Simulation summary

C2NbSi [P3m1]; r2SCAN; cell volume per atom 12 Å³ per atom
C4MoSi3 [P3m1]; PBEsol; cell volume per atom 11 Å³ per atom
InN3Sc2 [I4/mmm], ε_biax = -0.75% in the (001) plane; PBE0; computed bandgap 2.2 eV
CdS [P63mc]; PBEsol; lowest q = 0 optical phonon frequency ν_opt (minus sign if imaginary) 36.67 1/cm; average lattice thermal conductivity at 300 K 11.64 W/m-K; κ_lat ⊥ c at 300 K 11.86 W/m-K; c-axis lattice thermal conductivity at 300 K 11.18 W/m-K; orientation-averaged phonon thermal conductivity at 300 K for isotopically pure material 12.20 W/m-K [expt.: CdS (greenockite, P63mc): thermal conductivity = 14 W/(m K) (in the basal plane); CdS (hexagonal, P63mc): thermal conductivity = 15.9 W/(m K) (single crystal, 298 K); CdS (phase not stated): thermal conductivity = 20 W/(m K) (along c, 300 K, impurities at least 1e16 cm-3)]
ordered In0.5Al0.5N [R-3m]; PBE0@PBE; computed bandgap 3.7 eV [expt.: In0.5Al0.5N (alloy, wurtzite, P63mc): optical gap = 2.56 eV (film, sputtered on sapphire, degenerate n-type 10^20-10^21 cm-3, Burstein-Moss shifted)]
B3 MgS; HSE06; computed bandgap 4.6 eV
NS3Sc4 [Pm-3m]; PET-OMAD-S (machine-learned potential); cell volume per atom 16 Å³ per atom
BeZn2S3 [P3m1], +3% biaxial strain in the (10-10) plane; GLLB-SC; m_e* 0.24 m_e
CdPb2S2Se [P-3m1]; rev-vdW-DF2; cell volume per atom 26 Å³ per atom
ordered AlP0.5Sb0.5 [P3m1], -4.5% (0001) biaxial strain, out-of-plane dimension fixed; HSE06; computed E_g^dir 1.087 eV
L12 CuPd3; PET-OMAD-S (machine-learned potential); bulk modulus B_0 180 GPa
C2TaV [P-6m2]; PBEsol; bulk resistivity × MFP, directional mean 6.676 10⁻¹⁶ Ω m²; basal-plane ρλ 5.518 10⁻¹⁶ Ω m²; ρλ along the c-axis 11.50 10⁻¹⁶ Ω m²; ν (Hill average) 0.316; longitudinal sound velocity v_l (polycrystalline) 6.716 km/s; isotropic aggregate V_S 3.483 km/s
chalcopyrite AgAlTe2; optB88-vdW; formation energy per atom -0.4 eV per atom
fluorite-type H2Nb [Fm-3m]; LDA; D(E) averaged from about 0.2 eV below to about 0.2 eV above E_F 0.312 states/eV per atom; average electron speed at the Fermi level 5.677 10⁵ m/s
rock-salt SrTe [Fm-3m], -2% uniaxial strain along [001]; PBEsol; crystal density 5.019 g/cm3; average nearest-neighbor distance ⟨d_NN⟩ 3.241 Å; shortest Sr–neighbor distance in the first coordination shell 3.241 Å; largest Sr–ligand distance in the first coordination shell 3.314 Å; mean transverse strain ε_trans 0.217 % [expt.: unstrained SrTe (rock-salt, Fm-3m): density = 4.83 g/cm³]
rock-salt ZrN [Fm-3m]; PBEsol; crystal density 7.399 g/cm3; average nearest-neighbor distance ⟨d_NN⟩ 2.277 Å; unit-cell parameter a 4.554 Å; average of the 6 shortest interatomic distances from the Zr site 2.277 Å [expt.: density = 7.09 g/cm³ (fcc), a = 4.578 Å]